Simulation summary

DFT-r2SCAN run on cotunnite (lead(II) chloride) finished: volume per atom = 26.7 Å³ per atom [measured: volume = 25.91 Å³/atom (diffraction)]
rev-vdW-DF2 run on dimolybdenum nitride (space group I4_1/amd, #141) finished: bulk modulus B = 310 GPa [measured: Mo2N (phase not stated): bulk modulus = 301 GPa]
r²SCANh run on SnSr2Se5 (space group P2_12_12, #18) finished: computed energy gap = 1.93 eV
LAK run on gadolinium orthoferrite (space group Pnma, #62) finished: volume per atom = 11.8 Å³ per atom [measured: volume = 11.50 Å³/atom (diffraction)]
PBEsol+U, on the crystal relaxed again in that run on inverse spinel nickel ferrite (space group Imma, #74) (remark: the highest of several in any direction) finished: LO(Γ) frequency = 680 cm⁻¹
revPBE+D3 run on AlLiSi2O6 (space group C2/c, #15) finished: single-crystal elastic constant C33 = 268 GPa, single-crystal elastic constant C44 = 97.0 GPa, single-crystal elastic constant C66 = 80.2 GPa
r²SCANh run on sillenite-type Bi12GeO20 finished: single-crystal elastic constant C33 = 131 GPa, single-crystal elastic constant C44 = 24.7 GPa, single-crystal elastic constant C66 = 24.7 GPa [measured: C44 = 25.5 GPa (single crystal, 300 K)]
DFT-PBE run on In2Na2GeS6 (space group Cc, #9) finished: ΔEf = -0.76 eV atom⁻¹
PBE0 run on La5Si3 (space group I4/mcm) finished: spin moment per La atom = 0.00 Bohr magnetons
r²SCAN+rVV10 run on Al3Ni2Ce (space group P6/mmm, #191) (remark: in its own antiferromagnetic order) finished: magnetic moment = 0.00 μB/atom
DFT-r2SCAN run on Heusler SnHfRu2 (space group Fm-3m, #225) finished: cell length a = 6.399 Å
LAK run on Fe3Y (space group R-3m, #166) finished: magnetic moment = 1.67 μB/atom [measured: saturation moment per atom = 1.25 μB]
PBE+D3 run on cubic cesium tin trichloride (space group Pm-3m, #221) finished: volume per atom = 34.4 Å³ per atom [measured: volume = 33.35 Å³/atom (diffraction)]
r²SCAN+rVV10 run on CuBa2TeO6 (space group C2/m, #12) finished: cohesive energy E_coh = 4.90 eV atom⁻¹
r²SCAN0 run on B2 thallium(I) chloride, geometry: r2SCAN-rVV10 finished: computed smallest valence-to-conduction band separation at the same k-point = 3.68 eV [measured: smallest direct gap = 3.41 eV (CsCl structure, 4.2 K, X6+ to X6-)]
r²SCAN+D3 run on Pd2ZrGa (space group Fm-3m) finished: cell length a = 6.376 Å [measured: a = 6.375 Å (polycrystal, powder XRD)]
PBE0 run on Li3N (space group P6/mmm) finished: computed smallest valence-to-conduction band separation at the same k-point = 2.92 eV
r²SCAN0 run on mercury indium selenide (space group I-4, #82) finished: cell length a = 5.920 Å, lattice constant c = 11.611 Å [measured: a = 5.76, c = 11.8 Å]
optB88-vdW run on malayaite (SnCaSiO5) finished: computed smallest valence-to-conduction band separation at the same k-point = 3.42 eV
B3LYP run on orthorhombic CuGeO3 (space group Pmma) finished: cell length a = 9.384 Å, b-axis lattice constant = 2.971 Å, lattice constant c = 5.095 Å [measured: a = 8.5, b = 2.93, c = 4.8 Å (diffraction, on the paper's own axes)]
HSE06+D3 run on InYBa2Se5 (space group Cmc2_1, #36) finished: computed smallest valence-to-conduction band separation at the same k-point = 2.06 eV [measured: band gap = 2.31 eV (powder, diffuse reflectance)]
OFR2 run on Rh2Si (space group Pnma, #62) finished: volume per atom = 13.0 Å³ per atom
PBE+D3 run on hydrogen trititanate (space group C2/m, #12) finished: cell length a = 15.860 Å, b-axis lattice constant = 3.737 Å, lattice constant c = 9.470 Å, angle between the a and c axes = 98.60 degrees
HSE06+D3 run on corundum-type Mg4Ta2O9 (space group P-3c1) finished: computed energy gap = 6.05 eV
r²SCAN+D3 run on delafossite copper indium oxide finished: computed energy gap = 0.71 eV
SCAN run on L21 SnTiPd2 finished: ΔEf = -0.65 eV atom⁻¹
AM05 run on CoS2 (space group Pa-3) finished: cell length a = 5.377 Å [measured: a = 5.534 Å (298 K, precision X-ray powder diffraction)]
B3LYP run on B3 aluminum phosphide finished: computed smallest valence-to-conduction band separation at the same k-point = 4.38 eV [measured: smallest direct gap = 3.6 eV (298 K)]
rVV10 run on SnVRh2 (space group I4/mmm, #139) finished: spin moment per V atom = 1.06 Bohr magnetons
HSE06+D3 run on perovskite TiYO3 finished: volume per atom = 11.2 Å³ per atom [measured: volume = 11.55 Å³/atom (293 K, diffraction)]
revPBE run on diamond cubic silicon (space group Fd-3m, #227) finished: static dielectric constant ε0 = 12.8 [measured: static permittivity = 11.7 (300 K)]
B3LYP run on Tl3AsSe3 (space group R3m), on the r2SCAN+rVV10 structure (remark: it relaxed far from the starting structure) finished: computed energy gap = 1.54 eV [measured: band gap = 1.3 eV]